Calculated properties

Compound & Symmetry & System & Method & Remark & Result & experiment \\
\hline
orthorhombic CaI$_2$ & No. 58 & - & PBEsol & - & E$_{form}$ -1.8 eV per atom & CaI2 (CdI2 type, P-3m1): formation enthalpy = -127.8 kcal/mol (298 K) \\
tetragonal MoGeSi (110) & No. 107 & 4.6 Å thin film & PBEsol & - & average nearest-neighbour interatomic distance 2.517 angstrom; geometric slab thickness excluding atomic radii 2.554 angstrom; shortest interatomic distance 2.469 angstrom & - \\
ZnSnSb$_2$ & - & (001)-oriented film, roughly 14 Å in thickness, outermost Sb sites occupied by P & PBEsol & - & average DOS within approximately ±0.2 eV of the Fermi level 0.349 states/eV per atom & - \\
tetragonal ordered Hf$_{0.5}$Zr$_{0.5}$GeO$_4$ & No. 82 & N on the O site (NO) (site 2 of 2), 1 in every 16 substituted & r2SCAN+rVV10 & - & M$_{tot}$ per cell 1 μ_B; max. atomic spin moment m$_s$ 0.570 μ_B & - \\
orthorhombic ordered Zr$_{0.5}$Ti$_{0.5}$O$_2$ (100) & No. 31 & 7.8 Å thin film & HSE06+D3(BJ) & - & ionization energy 8.4 eV & - \\
rhombohedral Sn$_3$Si$_4$ & No. 160 & Al on the Si site (AlSi) (site 1 of 8), 12.5% Al-doped & r²SCAN & - & average DOS within approximately ±0.4 eV of the Fermi level 0.168 states/eV per atom & - \\
B1 ZrC & - & neutral vacancy on the Zr sublattice (VZr), 54-atom supercell & r²SCAN & - & average DOS within approximately ±0.4 eV of the Fermi level 0.220 states/eV per atom & - \\
double perovskite Ba$_2$YNbO$_6$ & - & - & PBE & - & V/N 15 Å3/atom & volume = 14.99 Å³/atom (diffraction) \\
orthorhombic GeTiO$_4$ (100) & No. 65 & 9.7 Å thin film & PBE & - & ionization energy 7.4 eV & - \\
trigonal ordered Ge$_{0.5}$Si$_2$Sn$_{0.5}$C$_2$ & No. 156 & - & r²SCAN & - & lattice parameter a 3.315 angstrom; cell parameter along the c axis 13.88 angstrom & - \\
hexagonal ScCuSi & No. 189 & - & PBEsol & - & V/N 15 Å3/atom & - \\
triclinic NbSe$_2$Br$_2$ & No. 2 & - & PBEsol & - & electron band mass 1.17 m₀ & - \\
rhombohedral ordered Mg$_{0.5}$Cd$_{0.5}$S & No. 166 & - & r²SCAN & - & lattice parameter a 3.772 angstrom; cell parameter along the c axis 18.50 angstrom & - \\
trigonal ordered Mg$_{0.75}$Zn$_{0.25}$O (11$\bar{2}$0) & No. 156 & 4.8 Å thin film & revPBE & - & ionization energy 4.8 eV & - \\
Mo4GaSe8 & F-43m & (001) surface, 15.2 Å film & LDA & doubtful: it includes the strain energy of another functional's geometry & E$_{surf}$ 0.6 J/m^2 & - \\
zircon-type ScPO4 & I41/amd & - & PBEsol & - & V/N 10 Å3/atom & volume = 10.43 Å³/atom (diffraction) \\
MoTe2 & P21/m & - & rVV10 & - & average DOS within approximately ±0.4 eV of the Fermi level 0.377 states/eV per atom & - \\
monoclinic SrAg$_4$CdO$_4$ & No. 5 & - & PBE & - & lattice parameter a 8.893 angstrom; cell length b 9.165 angstrom; cell parameter along the c axis 6.341 angstrom & - \\
BN & Fmm2 & sheet, 1 layer & optB88-vdW & - & computed minimum direct band gap 4.622 eV & BN (hexagonal (h-BN), P63/mmc): smallest direct gap = 6.45 eV (film, doped, 300 K, photocurrent excitation spectroscopy) \\
orthorhombic Mg$_6$SiSn$_2$ (001) & No. 71 & 14.0 Å thin film & LDA & - & electron affinity 3.9 eV & - \\
trigonal Au$_2$CuSn$_3$ & No. 162 & - & revPBE+D3(BJ) & - & second-order elastic constant C$_{33}$ 177.1 GPa; second-order elastic constant C$_{44}$ 39.97 GPa; Poisson's ratio ν$_H$ in the Hill approximation 0.353 & - \\
rhombohedral ordered InP$_{0.25}$As$_{0.75}$ & No. 160 & Se on the As site (SeAs) (site 1 of 3), 1 in every 12 substituted & PBE & doubtful: it includes the strain energy of another functional's geometry & ΔE$_{sub}$ -0.2 eV & - \\
ZrN & P63/mmc & - & PBEsol & - & lattice parameter a 3.163 angstrom; cell parameter along the c axis 5.442 angstrom; density ρ 7.413 g/cc; average nearest-neighbour interatomic distance 2.277 angstrom; average bond length from N to its 6 closest atoms 2.277 angstrom & ZrN (NaCl type, Fm-3m): density = 7.349 g/cm³ (X-ray density) \\
HfTiN2 & Pmmn & (010) surface, 8.7 Å film & r²SCAN & - & average nearest-neighbour interatomic distance 2.119 angstrom; geometric slab thickness excluding atomic radii 6.672 angstrom; shortest interatomic distance 2.047 angstrom & - \\